CdZn3Se4 [P-43m] was studied in Stillinger-Weber (force field), where its bulk modulus equals 67 GPa. Within MACE-MPA-0 (machine-learned potential), Ga2InAlSb4 [P3m1] is found to have a formation energy per atom of -0.15 eV atom⁻¹. VTa2NbS8 [Pmmm] (-1% biaxial strain in the (001) plane) was studied in r2SCAN, where its electronic density of states near the Fermi level (within about 0.4 eV) equals 0.426 states/eV per atom, its DOS spin polarization near E_F equals 25.54 % and its maximum spin magnetic moment on a single atom equals 1.540 μB. Within BLYP, dinickel germanide (Ni2Ge) [P63/mmc] ((0001) biaxial strain, ε = +2%) is found to have a volume per atom of 13.0 Å³ per atom. MgCdSn2O6 [R3] (5 GPa) was studied in HSE06@PBE, where its calculated E_gap equals 3.50 eV. Ti3CrMo2N6 [P-6] (-1.5% biaxial strain in the (0001) plane) was studied in RPBE, where its electronic density of states near the Fermi level (within about 0.4 eV) equals 0.282 states/eV per atom, its DOS spin polarization near E_F equals 22.38 % and its maximum spin magnetic moment on a single atom equals 0.509 μB. Within LDA, RuNi [P4/mmm] (shear strain of +4.5% between the [001] and [100] directions) is found to have an electronic density of states near the Fermi level (within about 0.2 eV) of 1.356 states/eV per atom, an average Fermi velocity of 3.746 10⁵ m/s, a total energy per atom referenced to zero strain of 15.22 meV/atom and a σ_shear of 9.302 GPa. Ba2HgGa2O6 [R-3m] was studied in PBE+D3 (remark: doubtful), where its directional harmonic mean hole mass ⟨1/m_h*⟩⁻¹ equals 1.166 mₑ. Within PBE, FeCr2S2Se2 [C2/m] ((001) biaxial strain, ε = -0.8%) is found to have a magnetic moment per atom of 0.29 μB/atom. L12 Fe3Ga (uniaxially strained by -0.8% along [001]) was studied in PBE, where its volume per atom equals 12.2 Å³ per atom. Measurements on unstrained Fe3Ga (Pm-3m) find a volume of 12.45 Å³/atom (diffraction). Within MACE-MPA-0 (machine-learned potential), InBNP [P3m1] (on the lattice of GaBNP) is found to have a c44 of 11.07 GPa and a Hill-averaged Poisson ratio of 0.408. cubic SrF2 [Fm-3m] (+0.8% biaxial strain in the (110) plane) was studied in PBE+D3(BJ) (remark: doubtful), where its directional harmonic mean hole mass ⟨1/m_h*⟩⁻¹ equals 2.148 mₑ. Within SevenNet-l3i5 (machine-learned potential), Bi2RuAlO6 [R-3] (remark: without LO-TO splitting) is found to have a highest-frequency Γ mode without LO–TO splitting of 669 cm⁻¹. Within PBEsol, Sb2RuFeO6 [Pmm2] (remark: doubtful) is found to have a volume per atom of 12.7 Å³ per atom. Within PBEsol, Mn5C2 [C2/c] ((001) biaxial strain, ε = +1.5%) is found to have a distance from carbon to the furthest atom in its first coordination sphere of 2.205 angstrom and a strain component in the direction normal to (001) of -1.105 %. InGa3Se3S [P3m1] was studied in LDA+SOC, where its directional harmonic mean hole mass ⟨1/m_h*⟩⁻¹ equals 0.211 mₑ. Within PBEsol+SOC, Cu3Au-type Ag3Au is found to have an electronic density of states near the Fermi level (within about 0.2 eV) of 0.314 states/eV per atom. Pb2HfZrO6 [R3m] was studied in PBE (remark: without LO-TO splitting), where its highest-frequency Γ mode without LO–TO splitting equals 777 cm⁻¹. Within PBE, Ga2AlAs3 [Imm2] ((001) biaxial strain, ε = -0.8%) is found to have a calculated E_gap of 0.91 eV. strontium germanate (SrGeO3) [R32] (5 GPa) was studied in MACE-MPA-0 (machine-learned potential), where its volume per atom equals 12.8 Å³ per atom. Measurements on SrGeO3 (C2/c) at ambient pressure find a volume of 15.91 Å³/atom (293 K, diffraction). A sheet of silver difluoride (AgF2) was studied in r2SCAN, where its work function equals 7.16 eV. PbSi2C2Sn [P3m1] (uniaxially strained by -2.4% along [0001]) was studied in rev-vdW-DF2, where its electronic density of states near the Fermi level (within about 0.4 eV) equals 0.259 states/eV per atom and its axial stress under uniaxial loading (tensile positive) equals -2.747 GPa. Ti3AlGe2 [P63/mmc] was studied in optB88-vdW, where its volume per atom equals 18.3 Å³ per atom. Within PBE, Zn6S3Se2Te [P3m1] is found to have a formation energy per atom of -0.67 eV atom⁻¹. BaSnO2Se [P4/mmm] was studied in PBE, where its electronic DOS g(E_F) equals 0.215 states/eV per atom, its G_Hill equals 46.27 GPa, its VRH Young's modulus equals 115.3 GPa, its c11 equals 158.2 GPa, its c12 equals 82.38 GPa and its c13 equals 21.41 GPa. Within PBE, Al2GaSbAs2 [Immm] (at 2 GPa) is found to have an electronic density of states near the Fermi level (within about 0.2 eV) of 0.386 states/eV per atom. Cs2InScH6 [Fm-3m] (with the lattice vectors of Cs2InAlH6) was studied in r2SCAN, where its effective mass of electrons equals 0.72 mₑ. Within optB86b-vdW, elemental silver (Ag) is found to have a Hill-averaged Poisson ratio of 0.365, a polycrystalline longitudinal elastic wave velocity v_l of 3.786 km/s, a shear sound speed (polycrystalline) of 1.745 km/s and a Debye characteristic temperature from elastic data of 227.1 K. Experiment gives it a Poisson's ratio of 0.367 (fcc), a longitudinal speed of sound of 3.65 km/s (isotropic), a transverse speed of sound of 1.59 km/s (293 K, isotropic solid) and a Debye temperature of 225 K (fcc). Within PBEsol, Sc4Mn7Al [P-3m1] (uniaxially strained by -1% along [11-20]) is found to have an electronic density of states near the Fermi level (within about 0.4 eV) of 1.110 states/eV per atom, a total energy per atom referenced to zero strain of 0.652 meV/atom and an axial stress under uniaxial loading (tensile positive) of -1.514 GPa. Within HSE06@PBE, InGaP2 [P3m1] (+2% uniaxial strain along [0001], other dimensions held) is found to have a calculated E_gap of 1.33 eV. In the lab, unstrained InGaP2 (phase not stated) shows a band gap of 1.8 eV. anti-CdCl2-type Cs2O [R-3m] was studied in PBEsol, where its effective mass of electrons equals 0.35 mₑ. Within MACE-MPA-0 (machine-learned potential), CsAuBr2Cl [Cm] (shear strain of +1.12% between the [100] and [010] directions) is found to have a total energy per atom referenced to zero strain of 0.017 meV/atom and a σ_shear of 0.020 GPa.